Computed values

- PbScPBr2 (space group P-6m2): r2SCAN+rVV10 unit cell dimension a 4.256 Å, length of lattice vector c 11.62 Å, calculated density 4.035 g/cm3, average distance from each atom to its closest neighbor 2.828 Å, shortest P–X distance (X in the first shell) 2.457 Å, distance from P to its farthest first-shell neighbor 2.457 Å
- cubic SnCaO3: MS2 CBM effective mass 0.23 m_e
- Ge11Si (space group P3m1): DFT (PBE) elastic constant C44 37.80 GPa
- Bi2FeAlO6 (bismuth iron aluminum oxide) (space group R3): DFT (PBE) largest atomic spin magnetic moment 4.147 μ_B
- RuPd2Ni3Si3 (ruthenium palladium nickel silicide) (space group Amm2): RPBE average DOS within approximately ±0.2 eV of the Fermi level 0.466 states/eV per atom
- Ba2ZrTiSe6 (barium zirconium titanium selenide) (space group P-3m1): DFT (PBEsol) average DOS within approximately ±0.2 eV of the Fermi level 0.310 states/eV per atom
- Bi4Sb2Te9 (space group C2/m), +4.5% biaxial strain in the (001) plane, other dimensions held: PBE+D3(BJ) average distance from each atom to its closest neighbor 3.117 Å, shortest Bi–X distance (X in the first shell) 3.114 Å, distance from Bi to its farthest first-shell neighbor 3.301 Å
- intermetallic Cr3MnGaSn (space group P4mm): PET-OMat-S (machine-learned potential) formation enthalpy 0.13 eV atom⁻¹
- rock salt CdTe, -4.5% (001) biaxial strain: DFT (PBEsol) volume 25.3 Å3/atom [lab value: unstrained CdTe (F-43m): volume = 34.01 Å³/atom (diffraction)]
- Hf2ZrTiO8 (space group I-42m), +1.6% uniaxial strain along [100]: DFT (PBEsol) theoretical smallest direct gap 3.417 eV
- NaTl-type InNa: DFT (PBEsol) lowest optical phonon frequency at Γ (imaginary shown as negative) 102.9 cm-1
- WSSe, free-standing 2D crystal, biaxial strain ε_∥ = -0.75%: hybrid DFT (HSE06) theoretical band-gap energy 2.35 eV
- intermetallic PtIn2 (space group Fm-3m), -2% (001) biaxial strain: DFT (PBEsol) average DOS within approximately ±0.2 eV of the Fermi level 0.376 states/eV per atom, ⟨v_F⟩ 11.31 10⁵ m/s, E_strain 6.800 meV per atom, mean in-plane stress (negative in compression) -2.537 GPa
- Sb2Ni2Ga2O9 (space group Pbam): DFT (r2SCAN) largest atomic spin magnetic moment 1.360 μ_B
- MoS2 (molybdenum sulfide), free-standing 2D crystal: DFT (PBEsol) (remark: without LO-TO splitting) top zone-centre optical mode 472 cm-1
- InGaAs2 (indium gallium arsenide) (space group P3m1), -1% (10-10) biaxial strain: DFT (PBE) volume 26.3 Å3/atom
- wurtzite AlSb (space group P6_3mc), +2% (10-10) biaxial strain: DFT (PBE) (remark: doubtful) static k value 13.6 [lab value: unstrained AlSb (zincblende, F-43m): static permittivity = 11]
- VWO5 (vanadium tungsten oxide) (space group I4mm), at 20 gigapascals: SevenNet-0 (machine-learned potential) volume 14.5 Å3/atom
- HgZn5S4Se2 (space group Cm), +1% biaxial strain in the (001) plane: DFT (r2SCAN) harmonic mean of the directional hole effective masses 0.439 m_e, E_strain 1.816 meV per atom, mean in-plane stress (negative in compression) 1.331 GPa
- In2YAlN4 (indium yttrium aluminum nitride) (space group Pm): DFT (PBE) CBM effective mass 0.14 m_e
- Pb2SSe (space group P4/mmm): DFT (PBEsol) volume 27.1 Å3/atom
- ZrS2, sheet, +1.5% uniaxial strain along a shortest lattice vector, other dimensions held: WC E_strain 2.158 meV per atom, uniaxial membrane stress (negative in compression) 1.175 N/m
- chalcopyrite MgSiN2 (space group I-42d), -0.8% uniaxial strain along [001]: DFT (PBEsol) E_strain 0.152 meV per atom, σ (uniaxial, tension positive) -0.574 GPa
- CoPtSi2 (cobalt platinum silicide) (space group P2_1): MS2 average DOS within approximately ±0.2 eV of the Fermi level 0.385 states/eV per atom